In experiments on unstrained BeO (bromellite, P63mc), the highest zone-centre phonon is 1097 cm⁻¹ (Raman). According to Tersoff (force field), wurtzite BeO (+0.8% biaxial strain in the (10-10) plane) (remark: without LO-TO splitting) has an ω<sub>max</sub>(Γ) of 1181 cm⁻¹.
In the lab, Fe (γ (fcc), Fm-3m) shows an ordered moment of 0.7 μB (for Fe, approximate, metastable γ-Fe at low temperature). According to r²SCAN, Fe [I4/mmm] has a mean density of states in a window of roughly ±0.4 eV centred on E<sub>F</sub> of 1.109 states/eV per atom and a largest atomic spin magnetic moment of 2.509 μ_B.
At the PET-OMat-S (machine-learned potential) level, N<sub>3</sub>Ta<sub>2</sub>Zr [P-6m2] shows a cell volume per atom of 11.5 Å³ per atom.
According to PET-MAD-S 1.6 (machine-learned potential), Ca<sub>3</sub>CdCl<sub>12</sub>Rb<sub>4</sub> [Im-3m] (+0.75% uniaxial strain along [001]) has an elastic strain energy of 0.300 meV per atom and an applied uniaxial stress (σ > 0 for tension) of 0.410 GPa.
According to r²SCAN, Br<sub>3</sub>CsTi [P6<sub>3</sub>/mmc] (remark: doubtful: the k-mesh, or the interpolation on it, may be too coarse) has a largest atomic spin magnetic moment of 1.635 μ_B.
At the PET-MAD-S 1.6 (machine-learned potential) level, Cd2ZnTe3 [I-4m2] shows a heat of formation of -0.58 eV atom⁻¹.
At the MACE-MPA-0 (machine-learned potential) level, MnNPSn [P3m1] (+1% uniaxial strain along [1-100]) shows an elastic strain energy of 0.234 meV per atom and an applied uniaxial stress (σ > 0 for tension) of 0.440 GPa.
At the SevenNet-0 (machine-learned potential) level, CuBiTe2 [P-4m2] shows a G<sub>VRH</sub> of 4.45 GPa, a modulus of elasticity (Hill average) of 12.87 GPa, a second-order elastic constant C<sub>11</sub> of 51.43 GPa, a second-order elastic constant C<sub>12</sub> of 28.54 GPa, a second-order elastic constant C<sub>13</sub> of 37.25 GPa and a second-order elastic constant C<sub>33</sub> of 52.40 GPa.
Experimentally, GeTe (Fm-3m) at ambient pressure has a volume of 27.27 Å³/atom (diffraction). According to r²SCAN, α-GeTe [R3m] (at 1 GPa) has a cell volume per atom of 26.9 Å³ per atom.
According to rev-vdW-DF2, AsFIr [P3m1] (at 2 GPa) has a cell volume per atom of 15.9 Å³ per atom.
At the GGA-PBEsol level, AlAs<sub>2</sub>Ga<sub>3</sub>N<sub>2</sub> [Cmm2] (+2% biaxial strain in the (001) plane) shows a calculated band gap of 0.00 eV.
At the SevenNet-0+D3(BJ) (machine-learned potential) level, LuO<sub>3</sub>Sc [R-3c] shows a G<sub>VRH</sub> of 42.52 GPa, a modulus of elasticity (Hill average) of 115.7 GPa, a second-order elastic constant C<sub>11</sub> of 259.3 GPa, a second-order elastic constant C<sub>12</sub> of 203.2 GPa, a second-order elastic constant C<sub>13</sub> of 73.99 GPa and a second-order elastic constant C<sub>33</sub> of 148.3 GPa.
At the LDA level, NiRu [P4/mmm] shows a mean density of states in a window of roughly ±0.2 eV centred on E<sub>F</sub> of 1.271 states/eV per atom and a Fermi velocity averaged over the Fermi surface of 4.022 10⁵ m/s.
According to PET-MAD-S 1.6 (machine-learned potential), InN<sub>4</sub>ScY<sub>2</sub> [R3m] has a cell volume per atom of 13.3 Å³ per atom.
At the revPBE+D3(BJ) level, Bi2TeSe [P3m1] (+2.25% biaxial strain in the (0001) plane) shows an elastic strain energy of 6.547 meV per atom and a half-trace of the in-plane stress tensor (compression negative) of 1.498 GPa.
According to vdW-DF-C09, Si3GeO8 [P4/mmm] (remark: doubtful: it includes the strain energy of another functional's geometry) has a heat of formation of -1.69 eV atom⁻¹.
According to Stillinger-Weber (force field), Cd<sub>4</sub>HgSe<sub>5</sub> [Imm2] (remark: without LO-TO splitting) has an ω<sub>max</sub>(Γ) of 256 cm⁻¹.
According to GGA-PBE, cubic perovskite CaCsF<sub>3</sub> [Pm-3m] has a static relative permittivity of 9.6.
According to PBE+D3(BJ), Ga4TeSe2S [P3m1] has an average electron effective mass of 0.12 mₑ.
At the GGA-PBE level, As<sub>4</sub>Co<sub>4</sub>SrZr [C2/m] (spins ferromagnetic) (remark: doubtful: it includes the strain energy of another functional's geometry) shows a heat of formation of -0.42 eV atom⁻¹.
According to PBE+D3(BJ), PtS<sub>4</sub>Zr [P2/c] (at 2 GPa) has a hole eff. mass (directional harmonic avg.) of 0.607 mₑ.
At the GGA-PBE level, AlCuSe<sub>2</sub> [R-3m] (remark: doubtful) shows a hole eff. mass (directional harmonic avg.) of 0.597 mₑ.
According to r²SCAN, N<sub>2</sub>TaV [P-6m2] has a heat of formation of -1.31 eV atom⁻¹.
According to GFN1-xTB (tight binding), W2Ti2SSe7 [Pm] has a mean density of states in a window of roughly ±0.4 eV centred on E<sub>F</sub> of 0.521 states/eV per atom.